Simulation summary

MgGeO₃, (110) thin film, approximately 8 Å thick, with Se on the outermost O sites
functional: DFT-HSE06
valence band maximum below the vacuum level: 5.40 eV

LiAuH₂ in R3̄m, (112̄0) face, 4.7 Å thick
functional: mTASK
valence band maximum below the vacuum level: 5.06 eV

BeCN₂ in I4̄m2, (100) face, 8.9 Å thick
functional: HISS
valence band maximum below the vacuum level: 7.32 eV

In2Te3 in R-3c, (10-11) surface, 6.1 Å film
functional: DFT-r2SCAN
valence band maximum below the vacuum level: 5.46 eV

ZrO₂, (110) thin film, around 7 Å in thickness
functional: WC
valence band maximum below the vacuum level: 5.87 eV

LiScSi2O6 in C2/c, (001) surface, 5.0 Å film
functional: DFT-PBEsol
valence band maximum below the vacuum level: 6.24 eV

Pt2PdSe6 in P-31m, sheet, 2 layers
functional: DFT (LDA)
valence band maximum below the vacuum level: 5.06 eV

W₅S₇Se₃ in Cm, two-dimensional crystal, 2-layer-thick film
functional: DFT (LDA)
remark: doubtful
valence band maximum below the vacuum level: 5.41 eV

LiGaSi₂O₆ clinopyroxene in C2/c, (001) face, 9.9 Å thick
functional: MVS
valence band maximum below the vacuum level: 6.70 eV

Tl₂HgSe₂ in Pbam, (010) face, 11.4 Å thick
functional: DFT-PBEsol
valence band maximum below the vacuum level: 5.12 eV

RbK₂Bi in P6̄m2, (112̄0) face, 12.4 Å thick
functional: DFT-HSE06
valence band maximum below the vacuum level: 2.63 eV

Sc2Te3 in C2/c, (010) surface, 12.2 Å film
functional: DFT-PBEsol
valence band maximum below the vacuum level: 4.97 eV

Ag₂InGaSe₂Te₂ in C2, (100) face, 9.3 Å thick
functional: DFT-r2SCAN
remark: doubtful: the cells may differ in a second way, such as a distortion that only some of them made, so their differences needn't come from the stated change
valence band maximum below the vacuum level: 5.50 eV

Cd₂HgS₃ in P3m1, (112̄0) face, 4.1 Å thick
functional: PBEsol+D3(BJ)
valence band maximum below the vacuum level: 5.69 eV

Mg₂CdS₃ in Fdd2, (010) face, 12.1 Å thick
functional: DFT-r2SCAN
valence band maximum below the vacuum level: 6.60 eV

KInS in Cmcm, (001) face, 12.0 Å thick
functional: DFT-HSE06
valence band maximum below the vacuum level: 3.88 eV

AgInSe₂, (112̄0) thin film, ~9 Å thick, indexed on the ordered crystal's axes
functional: DFT (LDA)
valence band maximum below the vacuum level: 5.52 eV

B-Ta2O5 in C2/c, (110) surface, 9.1 Å film
functional: rMGGAC
valence band maximum below the vacuum level: 6.90 eV

LaSnSbO₆ in P312, (112̄0) face, 10.7 Å thick
functional: DFT-HSE06
valence band maximum below the vacuum level: 7.96 eV

Pb₂SSe in I4₁/amd, (110) face, 4.2 Å thick
functional: DFT-r2SCAN
valence band maximum below the vacuum level: 4.96 eV

HfSn₂S₄Se₂ in C2/m, two-dimensional crystal, 1 layer thick
functional: r²SCAN+rVV10
valence band maximum below the vacuum level: 6.33 eV

La₂FePdO₆ in R3̄, (112̄0) face, 5.6 Å thick
functional: DFT-PBEsol
remark: not the ground state
valence band maximum below the vacuum level: 5.20 eV

Cu₂HgSnS₄ in Pmn2₁, (110) face, 10.1 Å thick
functional: DFT-HSE06
valence band maximum below the vacuum level: 5.52 eV

BaAgBiTe3 in P21/m, (010) surface, 9.0 Å film
functional: DFT-HSE06
valence band maximum below the vacuum level: 5.08 eV

Rb₂AgVSe₄ in Fddd, (100) face, 5.9 Å thick
functional: DFT-PBEsol
valence band maximum below the vacuum level: 3.87 eV

CdTe in Pbca, (110) face, 9.0 Å thick
functional: DFT-r2SCAN
valence band maximum below the vacuum level: 5.79 eV
measured: CdTe (F-43m): ionisation energy 5.8 eV ((110) face)

Cd₂HgTe₃ in Imm2, (010) face, 6.9 Å thick
functional: optB86b-vdW
valence band maximum below the vacuum level: 5.15 eV

Cs2NaScH6 in Fm-3m, (110) surface, 12.5 Å film
functional: rSCAN
valence band maximum below the vacuum level: 5.13 eV

Fr₂PdBr₆ in Fm3̄m, (111) face, 6.2 Å thick
functional: BEEF-vdW
valence band maximum below the vacuum level: 6.28 eV

MgHg₂S₃ in Imm2, (010) face, 12.3 Å thick
functional: DFT (LDA)
valence band maximum below the vacuum level: 6.13 eV

CaBi₂S₄, two-dimensional crystal
functional: DFT-HSE06
valence band maximum below the vacuum level: 7.02 eV

Mg₃HfTi₂N₆ in C2/m, (010) face, 4.6 Å thick
functional: DFT-HSE06
valence band maximum below the vacuum level: 4.62 eV